Simulation summary

crystal, space group, method, remark, calculated band gap [eV], experimental value
yttrium manganese boride Y3MnB7, Cmcm, DFT (r2SCAN), -, 0.0, -
calcium cobalt molybdenum oxide Ca2CoMoO6, P21/c, r²SCAN+U, -, 2.1, -
langasite-type Sr3Ga3TaSi2O14, -, DD-r²SCANH with spin-orbit coupling, -, 7.5, -
Ge1 In2 Se4, C2/m, hybrid DFT (HSE06), -, 0.6, -
Ga1 O4 Sb1, Cmmm, hybrid DFT (HSE06), -, 3.0, -
ordered YTe0.2Se0.8, C2/m, DFT (r2SCAN), -, 0.0, -
MgSb2O6, P42/mnm, evGW0, -, 4.2, "band gap = 4.05 eV (powder, UV-vis diffuse reflectance)"
TbAuAl2 intermetallic, Cmcm, DFT (r2SCAN), 4f levels left out, 0.0, -
Sb8 Te9, R-3m, hybrid DFT (HSE06), -, 0.0, -
CsSb2S4, P-1, G0W0 with spin-orbit coupling, -, 2.1, optical gap = 2.05 eV (at an unstated temperature)
Ag1 Cu1 Hg1 S4 Si1, I-4, DD-r²SCANH with spin-orbit coupling, -, 1.4, -
ordered CdTe0.5S0.5, P-4m2, hybrid DFT (HSE06), -, 1.4, -